First-principles data

We ran PET-OMAD-S (machine-learned potential) on TiSF₂ (#123) and found that its G_Hill is 51.61 GPa, its Young's modulus (Voigt–Reuss–Hill average) is 131.6 GPa, its C11 is 232.5 GPa, its C12 is 14.68 GPa, its C13 is 24.21 GPa and its C33 is 294.9 GPa.
When BGaAlP3 (Imm2) is calculated with DFT-PBE, the mass per unit volume is 3.159 g/cm³, the ⟨d_NN⟩ is 2.214 Å, the unit cell dimension a is 3.617 Å, the unit cell dimension b is 3.634 Å, the unit cell dimension c is 16.03 Å and the average of the 4 shortest interatomic distances from the B site is 2.106 Å.
When Ti₃PtSi₄ (#6) (+1.5% uniaxial strain parallel to [010]) is calculated with PET-OMat-S (machine-learned potential), the elastic strain energy is 1.289 meV/atom and the uniaxial stress σ (positive in tension) is 1.749 GPa.
We ran HSE06@PBE on SnGeSi2O8 (Immm) (at 6 GPa) and found that its theoretical band gap is 4.73 eV.
We ran GFN1-xTB (tight binding) on Al₅P₃AsSb (#160) (remark: without LO-TO splitting) and found that its highest-frequency Γ mode without LO–TO splitting is 422 cm^-1.
We ran DFT-PBEsol on B₂Al₃As₄Sb (#8) and found that its mass per unit volume is 4.313 g/cm³, its ⟨d_NN⟩ is 2.272 Å, its unit cell dimension a is 6.602 Å, its unit cell dimension b is 3.816 Å, its unit cell dimension c is 16.16 Å and its lattice angle β of the conventional cell is 97.74 degrees.
When Co2PtCu4 (R3m) is calculated with MACE-MPA-0 (machine-learned potential), the lowest q = 0 optical phonon frequency ν_opt (minus sign if imaginary) is 41.23 cm^-1.
In experiments on In0.5Ga0.5P (alloy, F-43m), the band gap is 1.9 eV (295 K). We ran DFT-PBE on ordered In₀.₅Ga₀.₅P (#156) and found that its theoretical band gap is 0.49 eV.
We ran DFT-HSE06 on a 2D slab of InSb₃Te₆ (keeping the BiSb₃Te₆ lattice) and found that its theoretical band gap is 0.68 eV.
When Ir2PtNiSi4 (Pm) (-1.6% biaxial strain in the (100) plane) is calculated with BLYP, the N(E) within ~0.2 eV of E_F is 0.260 states/eV per atom.
When monoclinic HfO₂ (under biaxial strain of +2% in the (001) plane, other dimensions fixed) is calculated with DFT-PBEsol, the orientationally averaged effective hole mass (harmonic average) is 2.232 m_0.
We ran MACE-MPA-0 (machine-learned potential) on TiSi₂C₃ (#156) and found that its ΔE_f is 0.40 eV per atom.